Calculated properties

r2SCAN+rVV10 gives orthorhombic LuHfPt2 in Pmmn a V/N of 19.4 Å³/atom. HSE (33% exact exchange) defect energies in mass action predicts that SnS (dopant: K, doping density: 10^18.9/cm³, growth: 500 °C at anion share 1) has a log₁₀ of the hole density in cm⁻³ of 19.22, a log10 of the number of compensating elementary charges per cm³ of 14.39 and a chemical-potential supersaturation of 0.0883 eV. GGA-PBE gives hexagonal BaTaSe3(10-10) in P63/mmc a WF of 3.25 eV. r2SCAN+rVV10 gives cubic LiCe2Os in Fm-3m a formation enthalpy of 0.00 eV/atom. r²SCAN gives an interstitial H atom (H_i) in tetragonal Y5Ni2Tl in I4/mcm an interstitial hydrogen binding energy of 1.17 eV, a volume change on inserting one H atom of -0.4 Å3 and a difference in total cell magnetic moment (with minus without one interstitial H atom) of 0.00 Bohr magnetons. HSE06, with the vacuum from r2SCAN+rVV10 predicts that monoclinic Hg2BeF6(20-1) in C2/c has an IP_HSE06 of 9.71 eV and a depth of the HSE06 conduction band edge below the vacuum level at the most stable surface of 6.07 eV. r2SCAN+rVV10 gives the (20-1) surface of Ta2SiO7 in C2 (atoms: as cut) an ionisation energy I at the semilocal level of 7.20 eV and an electron affinity (semilocal DFT) of 3.66 eV. r²SCAN gives cubic KNaMg2H6 in Fm-3m a signed distance to the hull of all other phases (positive above) of 13 meV per atom. r²SCAN gives hexagonal Na2ThP2 in P63/mmc a V/N of 24.5 Å³/atom. r²SCAN gives C40 tantalum disilicide(0001) in P6222 a r2SCAN molecular adsorption energy of H2 of -0.59 eV. VASP (PBE, rigid bands) predicts that Br|Ge1Si1|CN with 25×10¹² electrons per cm² has an electric-field-induced band gap shift of 43 meV, a gate bias (V_G) of 1.63 V and a capacitance-equivalent oxide thickness of 1.39 nm. r²SCAN predicts that Ce2CoGe in Amm2 has a V/N of 22.6 Å³/atom. r²SCAN gives rhombohedral KLiBi2O6 in R3 a volumetric mass density of 5.46 g/cm3, a signed distance to the hull of all other phases (positive above) of 29 meV per atom and a cohesion energy of 3.69 eV/atom. Our DFT code (PBE) with saddles predicts that Ag–Bi alloy (Bi content: 0.2%, crystallite size: 80 nm, grain boundary type: Σ5(100) twist) has an E_a of silver at the coverage reached on annealing of 0.585 eV, an in-grain solute concentration c_g of 0.163 at% and an energy change upon segregation ΔE_seg of -0.337 eV. r²SCAN gives trigonal SrTa2O6 (strontium metatantalate) in P-31m a V/N of 14.4 Å³/atom. In experiments on SrTa2O6 (Pnma), the volume is 13.12 Å³/atom (diffraction). HSE06, with the vacuum from r2SCAN+rVV10 predicts that monoclinic CdGa2Se2S2(10-1) in C2 has an ionization energy of the lowest-energy surface (HSE06) of 7.31 eV and an electron affinity (EA) from the HSE06 hybrid functional of 4.46 eV.